Formula  Symmetry  System  Method  Volume [Å³ per atom]  measured
rutile GeO2  P42/mnm  -0.75% uniaxial strain along [001]  DFT (LDA)  9.1  unstrained GeO2 (P42/mnm): volume = 9.21 Å³/atom (diffraction)
Mg3ZnO4  Pm-3m  at 5 GPa  PBE+D4  9.5  -